1. TaZrK2O6 (Fm-3m, no. 225): DFT-LDA density of states within about 0.2 eV of the Fermi level 0.499 states/eV per atom, shear modulus (Hill average) 98.14 GPa, Young's modulus (Hill average) 249.2 GPa, elastic constant C11 401.8 GPa, elastic constant C12 69.15 GPa, elastic constant C44 67.93 GPa
2. C10H22MnN4O16P4 (P-1, no. 2), at 7.5 GPa: r2SCAN+rVV10 lattice constant a 6.556 Å, lattice constant b 8.411 Å, lattice constant c 8.563 Å, density 2.420 g/cm³, mean distance to the nearest neighbour 1.174 Å, shortest distance from P to its first shell of neighbours 1.493 Å; vs lab value: C10H22MnN4O16P4 (P-1): a = 7.441, b = 8.566, c = 9.68 Å (single crystal, 153 K, single-crystal X-ray diffraction, on the paper's own axes)
3. C4H10N2O4 (P212121), -0.5% biaxial strain in the (001) plane: r2SCAN+D3(BJ) mean electron mass 3.16 m_e
4. Ba3SrTi4O10 (I4/mmm): DFT (PBEsol) transverse speed of sound in a polycrystal 3.673 km/s, elastic Debye temperature 506.8 K
5. Co7Ge3Si (P-6m2): SevenNet-l3i5 (machine-learned potential) elastic constant C44 35.50 GPa, Poisson's ratio (Hill average) 0.381, longitudinal speed of sound in a polycrystal 5.238 km/s, transverse speed of sound in a polycrystal 2.300 km/s, elastic Debye temperature 337.2 K
6. Co2B (I4/mcm, no. 140), -0.5% uniaxial strain along [110]: HSE06 hybrid DFT (remark: doubtful: the cells may differ in a second way, such as a distortion that only some of them made, so their differences needn't come from the stated change) net moment 0.98 μB/atom; vs lab value: unstrained Co2B (I4/mcm): saturation moment per atom = 0.507 μB (printed per 3d atom)
7. Ga2CuPSe2 (I-4m2, no. 119): DFT (PBEsol) extinction coefficient at 193 nm 2.599
8. CoIrTi4 (P4/mmm, no. 123), +1.2% shear strain between [100] and [001]: AM05+SOC density of states within about 0.2 eV of the Fermi level 0.655 states/eV per atom
9. MnGaLi2Se4 (P2/m, no. 10), on the lattice of Li2ScMnSe4: DFT (PBEsol) density of states within about 0.2 eV of the Fermi level 0.250 states/eV per atom, spin polarisation near the Fermi level 44.37 %, largest spin moment on one atom 3.445 μB
10. C2H9N4O4As (Cc, no. 9), at 1.5 GPa: DFT-LDA computed band gap 4.68 eV
11. C14H12N2O4 (P-1, no. 2): SCAN0 computed band gap 4.83 eV
12. Ni9FeMn2 (P-3m1, no. 164): PBEsol+SOC density of states within about 0.4 eV of the Fermi level 0.968 states/eV per atom, largest spin moment on one atom 3.246 μB, largest orbital moment on one atom, in size 0.051 μB